InGaSSe2, nanosheet, 2L, θ = 180°, Se atop In
functional: HSE06+D3(BJ)
remark: doubtful: the run may have ended in a false, metastable or unconverged electronic or spin state
computed bandgap energy: 0.32 eV

NaRhSe2 (R-3m, no. 166)
functional: M06-SX
computed bandgap energy: 1.93 eV

monoclinic wolframite ScNbO4
functional: DFT-LDA
computed bandgap energy: 3.56 eV
lab value: band gap = 4.8 eV (monoclinic wolframite-type, powder, UV-vis diffuse reflectance)

AlGaSSe2 (Imm2, no. 44), 1:1 superlattice
functional: DFT (PBEsol)
computed bandgap energy: 1.82 eV

VRh3 (Pm-3m)
functional: r2SCAN meta-GGA
computed bandgap energy: 0.00 eV

Sc2Pt2Pd2ZnCd (P-4m2), 1 + 1 superlattice
functional: r2SCAN meta-GGA
computed bandgap energy: 0.00 eV

Te2Se, nanosheet, 2L, θ = 180°, Te atop Te
functional: HSE12s
computed bandgap energy: 0.63 eV

Sb2As5P5 (Pc, no. 7), 2:2 superlattice
functional: HSE06 hybrid DFT
computed bandgap energy: 0.00 eV